Simulation summary

Compound & Symmetry & System & Functional & Remark & Result & experiment \\
\hline
SnGeSSe$_{3}$ & No. 156 & under biaxial strain of -2.4% in the (0001) plane & PBE+D3(BJ) & - & energy relative to the unstrained cell 12.14 meV/atom; mean in-plane stress, positive in tension -3.315 GPa & - \\
ordered AlAs$_{0.5}$Sb$_{0.5}$ & No. 115 & - & HSE03 & - & calculated smallest direct gap 1.202 eV & - \\
C15 MgZn$_{2}$ & No. 227 & under biaxial strain of -3% in the (001) plane & DFT-PBEsol & - & volume 15.4 Å³/atom & unstrained MgZn2 (P63/mmc): volume = 16.23 Å³/atom (diffraction) \\
Cs$_{2}$PbSiO$_{4}$ & No. 164 & - & DFT-PBEsol & - & lattice constant a 3.401 Å; lattice constant c 13.49 Å; density 6.946 g/cm³; mean distance to the nearest neighbour 2.401 Å & - \\
YRu$_{3}$SnSi & No. 187 & under biaxial strain of +3.6% in the (0001) plane & PET-OMat-S (machine-learned potential) & - & volume 18.8 Å³/atom & - \\
spinel tin nitride & - & 3 GPa & DFT-PBE & - & calculated band gap 0.39 eV & Sn3N4 (γ, spinel, Fd-3m) at ambient pressure: band gap = 1.55 eV \\
PrVO$_{3}$ & No. 221 & - & DFT-HSE06 & - & largest spin moment on one atom 2.131 μB & PrVO3 (P21/c): ordered moment = 1.62 μB (single crystal, for Pr, 10 K, single-crystal neutron diffraction) \\
ordered Ge$_{0.25}$Si$_{0.75}$O$_{2}$ & No. 12 & - & PBE+D3(BJ) & - & mean electron effective mass 0.44 m_e & - \\
Hf$_{3}$Zr$_{3}$Ge$_{2}$O$_{16}$ & No. 5 & - & DFT-PBE & - & formation energy -2.99 eV/atom & - \\
Ta$_{2}$O$_{5}$ (tantalum pentoxide) & No. 139 & - & DFT-PBEsol & - & formation energy -2.75 eV/atom & Ta2O5 (phase not stated): formation enthalpy = -2020 kJ/mol \\
cubic trivanadium silicide & - & - & DFT-r2SCAN & - & density 5.851 g/cm³; mean distance to the nearest neighbour 2.410 Å; lattice constant a 4.683 Å; mean distance from the Si site to its 12 nearest neighbours 2.618 Å & density = 5.73 g/cm³, a = 4.71 Å \\
GaAlB2N4 & P3m1 & - & DFT-PBEsol & - & hole mass (harmonic mean over directions) 1.102 m_e & - \\
ZrTi5N6 & C2/m & +1.2% uniaxial strain along [010] & GFN1-xTB (tight binding) & - & volume 9.3 Å³/atom & - \\
PtNiSi & No. 216 & - & DFT (LDA) & - & density of states within about 0.2 eV of the Fermi level 0.634 states/eV per atom; mean Fermi velocity 6.431 10⁵ m/s & - \\
cubic SrTiO3 & Pm-3m & -0.8% uniaxial strain along [111] & PET-OMAD-S (machine-learned potential) & - & lowest optical phonon at the zone centre (negative if imaginary) -57.12 cm⁻¹ & - \\
HgP4 & P21/c & - & DFT-PBEsol & without LO-TO splitting & highest zone-center phonon frequency 461 cm-1 & - \\